r2SCAN+rVV10 run on BaZn(CO3)2 in R-3 finished: formation energy per atom = -2.03 eV per atom
r2SCAN+rVV10 run on rhombohedral Bi2Se3 in R-3m finished: incompressibility = 34 GPa; vs observed: bulk modulus 32.9 GPa (powder, equation-of-state fit)
DFT-r2SCAN run on Cu5Al5Pb2 in Cmmm finished: density ρ = 7.08 g/cm³, E_hull (compound itself excluded from the hull) = 274 meV/atom, energy of cohesion = 3.51 eV per atom, total DOS at the Fermi energy = 0.35 per eV per atom
DFT-r2SCAN run on ordered CuAlSe0.5S1.5 in C2 finished: V/N = 19.1 A^3/atom
DFT-r2SCAN run on SmCuSn in P63mc finished: formation energy per atom = -0.68 eV per atom
DFT-HSE06 run on BaV3O8 in P21/m finished: calculated Eg (direct) = 3.21 eV, density ρ = 4.25 g/cm³, E_hull (compound itself excluded from the hull) = -5 meV/atom
DFT-r2SCAN run on Zr6FeAl2 in P-62m finished: crystal elongation from the Wulff construction = 1.05, particle flatness (Wulff model) = 1, proportion of the equilibrium particle surface occupied by the dominant facet type = 43 %, weighted surface energy of the Wulff shape = 1.75 J/m^2, nanoparticle formation energy (size 5 nm) = 0.010 eV per atom, equilibrium morphology sphericity = 0.96
r2SCAN+rVV10 run on Sc3ZrO in P4/mmm, (111) surface finished: surface energy per unit area = 1.43 J/m^2
r2SCAN+rVV10 run on MgHg2Te3 in Cc, (101) surface finished: surface energy per unit area = 0.32 J/m^2
DFT-HSE06 run on Al2BiAs in I-42d finished: calculated Eg (direct) = 1.40 eV
DFT-r2SCAN run on dizirconium silicide (Zr2Si) in I4/mcm, (211)-oriented surface finished: surface energy per unit area = 2.07 J/m^2
r2SCAN+U run on (11-3)-oriented La2FeGaO6 surface in P21/c (remark: perhaps lowered by a distortion) finished: surface energy per unit area = 1.16 J/m^2
DFT-r2SCAN run on ordered MgPbAs1.5P0.5 in C2 finished: ε_elec from r2SCAN = 13.53
DFT-r2SCAN run on KC3O4N3 in C2/m finished: net spin moment = 0.00 μ_B/atom
the study of a defect (r2SCAN, against HSE06's band edges) run on 4H-SiC in P63mc, Sn on Si's site finished: formation energy of the defect with the Fermi level at mid-gap, under growth conditions that favour it = 2.45 eV, E_form (lowest-energy defect site, midgap EF, growth conditions favouring the defect) = 2.45 eV
the study of doping limits (r2SCAN, against HSE06's band edges) run on Ag4ZnSi2S7 in Cc finished: n-type pinning energy below the CBM = 1.623 eV, p-type dopability limit above the valence band edge = 0.21 eV